Calculated properties

W2GeSiO8 (C2/m) | LAK | density of states within about 0.4 eV of the Fermi level: 0.266 states/eV per atom
rhombohedral In₆As (R3̄m, No. 166) | r²SCAN+SOC | density of states within about 0.4 eV of the Fermi level: 0.431 states/eV per atom
TiCrAlC (P3m1), at 4 GPa | r²SCAN | density of states within about 0.4 eV of the Fermi level: 0.581 states/eV per atom
orthorhombic ZrWC (Ima2, No. 46) | GGA-PBEsol | density of states within about 0.4 eV of the Fermi level: 0.476 states/eV per atom
tetragonal CuGe₂Sn₃O₆ (P4mm, No. 99) | rev-vdW-DF2 (remark: doubtful) | density of states within about 0.4 eV of the Fermi level: 0.138 states/eV per atom | spin polarisation near the Fermi level: -3.79 %
MgCo6Ge3Si3 (P-6m2), +2.4% biaxial strain in the (0001) plane | GGA-PBEsol | density of states within about 0.4 eV of the Fermi level: 0.549 states/eV per atom
Rh5B4 (P63/mmc), at 15 GPa | GGA-PBE | density of states within about 0.4 eV of the Fermi level: 0.313 states/eV per atom
monoclinic ZrNb₂N₃ (C2/m, No. 12) | GGA-PBEsol | density of states within about 0.4 eV of the Fermi level: 0.414 states/eV per atom
trigonal ZrTi₃Re₈ (P3m1, No. 156), [112̄0]–[11̄00] shear strain: +4.5% | GGA-PBEsol | density of states within about 0.4 eV of the Fermi level: 1.029 states/eV per atom | energy relative to the unstrained cell: 6.533 meV/atom | shear stress: 2.861 GPa
tetragonal Co₄NiSi₁₀ (I4/m, No. 87) | GGA-PBE | density of states within about 0.4 eV of the Fermi level: 0.284 states/eV per atom
rhombohedral MoSi₇C₈ (R3m, No. 160), uniaxial strain ∥ [0001]: +1% | GFN1-xTB (tight binding) | density of states within about 0.4 eV of the Fermi level: 0.126 states/eV per atom
trigonal TaWS₂Se₂ (P3m1, No. 156), +1.5% biaxial strain in (0001), no Poisson relaxation | r²SCAN+rVV10 | density of states within about 0.4 eV of the Fermi level: 0.325 states/eV per atom
cubic MnAu (Pm3̄m, No. 221), same cell size and shape as MnHg | GGA-PBE | density of states within about 0.4 eV of the Fermi level: 0.600 states/eV per atom | largest spin moment on one atom: 4.043 μB; vs observed: unstrained MnAu (distorted CsCl type, P4/mmm): ordered moment 3.5 μB (for Mn)
AgSe (Fm-3m) | SCAN | density of states within about 0.4 eV of the Fermi level: 0.468 states/eV per atom
orthorhombic Sc₃B₅N₈ (Pmm2, No. 25), same cell size and shape as Al₃B₅N₈ | DFT-LDA | density of states within about 0.4 eV of the Fermi level: 0.115 states/eV per atom
L10 CoPt (P4/mmm), spins alternating (001) planes | r²SCAN | density of states within about 0.4 eV of the Fermi level: 0.842 states/eV per atom | largest spin moment on one atom: 2.175 μB; vs observed: CoPt (P4/mmm): ordered moment 1.7 μB (for Co, on a powder)
rhombohedral Y₂Sc₅N₇ (R3̄m, No. 166), +3% biaxial strain in (0001), no Poisson relaxation | DFT-LDA | density of states within about 0.4 eV of the Fermi level: 0.045 states/eV per atom | energy relative to the unstrained cell: 31.56 meV/atom | mean in-plane stress, positive in tension: 13.72 GPa
Mo3Sb7 (Im-3m), at 4 GPa | AM05 (remark: doubtful) | density of states within about 0.4 eV of the Fermi level: 0.715 states/eV per atom
hexagonal WNb₂ReS₈ (P6̄m2, No. 187) | revTPSS | density of states within about 0.4 eV of the Fermi level: 0.509 states/eV per atom
LiAuSb (P4222) | DFT-LDA | density of states within about 0.4 eV of the Fermi level: 0.408 states/eV per atom
orthorhombic SnSi₁₁ (C222, No. 21), at p = 3 GPa | GFN1-xTB (tight binding) | density of states within about 0.4 eV of the Fermi level: 0.498 states/eV per atom
monoclinic VW₂MoSi₈ (P2/m, No. 10), (010) plane strained biaxially by +2% | GGA-PBE | density of states within about 0.4 eV of the Fermi level: 0.269 states/eV per atom | energy relative to the unstrained cell: 16.67 meV/atom | mean in-plane stress, positive in tension: 9.487 GPa
FeNi5O6 (C2/m), -1% biaxial strain in the (001) plane | GGA-PBE (remark: not the ground state; doubtful) | density of states within about 0.4 eV of the Fermi level: 0.593 states/eV per atom | spin polarisation near the Fermi level: -44.62 % | energy relative to the unstrained cell: 1.350 meV/atom
KLaCrO4 (Cmmm), spins alternating (001) planes | GGA-PBE (remark: doubtful) | density of states within about 0.4 eV of the Fermi level: 0.405 states/eV per atom | spin polarisation near the Fermi level: 4.47 %